r²SCAN predicts that α-tin (Fd-3m) (uniaxial strain ε = +3% along [111]) has an electronic DOS in a window of about ±0.2 eV centered on the Fermi energy of 0.044 states/eV per atom.

PBEsol predicts that TaVO5 (I4mm) has a volume of 17 A^3/atom. Measurements on TaVO5 (Pnma) find a volume of 16.19 Å³/atom (diffraction).

PBE predicts that B1 lead telluride has a volume of 36 A^3/atom. When it is measured, the volume is 33.90 Å³/atom (diffraction).

HSE06@PBE predicts that NaAg2PS4 (I-42m) has a calculated electronic band gap of 2.8 eV.

SevenNet-0 (machine-learned potential) gives a two-dimensional structure of MoReSe4 (uniaxial strain ε_yy = +0.8%, y in-plane and ⊥ shortest lattice vector) an energy relative to the unstrained structure of 0.294 meV atom⁻¹ and a σ_2D (uniaxial, tensile positive) of 0.369 N/m.

SevenNet-0 (machine-learned potential) gives InScO3 (C2/m) an E_form of -2.5 eV per atom.

PBE gives Sc5AlN6 (C2/m) (uniaxial strain ε = +0.5% along [100]) a lattice constant a of 9.994 angstrom, a unit-cell parameter b of 4.475 angstrom, a lattice constant c of 6.294 angstrom, a ρ of 4.178 g/cm3, a mean nearest-neighbor separation of 2.192 angstrom and a d_min(Sc–first shell) of 2.205 angstrom.

GW (G0W0 from PBE) predicts that cubic perovskite barium titanate (lattice parameters set to PbTiO3 values) has a calculated electronic band gap of 3.1 eV. In the lab, unstrained BaTiO3 (Pm-3m) shows a band gap of 3.41 eV (thermal gap from high-temperature equilibrium conductivity (above 600 C), conductivity minimum vs PO2).

SevenNet-l3i5 (machine-learned potential) gives HfNb2 (Fd-3m) an E_form of 0.1 eV per atom.

PBE predicts that hafnium titanate (I-4m2) (+0.75% biaxial strain parallel to (001)) (remark: without LO-TO splitting) has a highest-frequency Γ mode without LO–TO splitting of 643 cm⁻¹.

PBE+rVV10L predicts that WVS2Se2 (P3m1) ((0001)-plane biaxial strain: +2%, cell clamped out of plane) has a magnetic moment per atom of 0.1 μ_B/atom.

r²SCAN gives TiWSi4 (Amm2) (uniaxial strain ε = -1.2% along [001]) a volume of 14 A^3/atom.